PBEsol gives Sc5Al2N7 [R-3m] an incompressibility of 223 GPa.
PBEsol gives CaSr5As4 [P-3m1] an incompressibility of 37 GPa.
r2SCAN predicts that Hf2SiN [Immm] has an incompressibility of 157 GPa.
LDA gives Ba6In2ON [Fm-3m] an incompressibility of 40 GPa.
PBEsol predicts that Ti2InB6 [R-3m] has an incompressibility of 223 GPa.
HSE06 gives ZrPdCu4 [F-43m] an incompressibility of 151 GPa.
MACE-MPA-0 (machine-learned potential) predicts that K2BiIO6 [Fm-3m] has an incompressibility of 98 GPa.
rVV10 predicts that AsSeCl [P3m1] has an incompressibility of 34 GPa.
PET-OMAD-S (machine-learned potential) gives ScZrP2 [R-3m] an incompressibility of 120 GPa.
PBEsol predicts that ScZr4 [I4/m] has an incompressibility of 87 GPa.
PBEsol gives BaSrNb2O6 [Fm-3m] an incompressibility of 189 GPa.
r2SCAN predicts that Cs2RhClBr5 [I4mm] has an incompressibility of 12 GPa.
PBEsol predicts that ZrRuAl2 [F-43m] has an incompressibility of 159 GPa.
MACE-MPA-0 (machine-learned potential) predicts that In3Al3P2As4 [P3m1] has an incompressibility of 68 GPa.
PBEsol predicts that Na2PbBr4 [Cmmm] has an incompressibility of 13 GPa.
PET-OMAD-S (machine-learned potential) predicts that Sc5AlN6 [P2/m] has an incompressibility of 206 GPa.
SevenNet-0 (machine-learned potential) predicts that BeHgCdS3 [Imm2] has an incompressibility of 61 GPa.
BEEF-vdW gives YAg [Cmcm] an incompressibility of 60 GPa. As measured, YAg (Pm-3m) has a bulk modulus of 70.1 GPa (single crystal, from measured single-crystal elastic constants).
PBE0 predicts that Be2Zn3S4Se [I-4m2] has an incompressibility of 81 GPa.
HSE06 predicts that Ni2Ga2Si [P-3m1] has an incompressibility of 156 GPa.
LDA gives Sn2GeSi [Pmm2] an incompressibility of 60 GPa.
HISS predicts that Rb2In2PbSn [P4mm] has an incompressibility of 18 GPa.
HSE06 predicts that Ru2InSn [P4/mmm] has an incompressibility of 199 GPa.
PBEsol gives GaPS2Se2 [C2] an incompressibility of 23 GPa.
HISS predicts that PbAg2SiS3Se [P1] has an incompressibility of 37 GPa.
HSE06 gives Zr6PdIn [Pm-3] an incompressibility of 106 GPa.
PBEsol predicts that Ti2AgPtGa2 [P-6m2] has an incompressibility of 153 GPa.
HSE06+D3(BJ) gives CuSbS4 [C2/c] an incompressibility of 22 GPa.
PBEsol predicts that Y2Pt2Sn [Immm] has an incompressibility of 120 GPa.
PBEsol predicts that Cs2Na3LiAs2 [Pm] has an incompressibility of 15 GPa.
PBEsol gives V5Sn [Cmmm] an incompressibility of 182 GPa.
PET-OMat-S (machine-learned potential) gives Mg4PdIn [I422] an incompressibility of 52 GPa.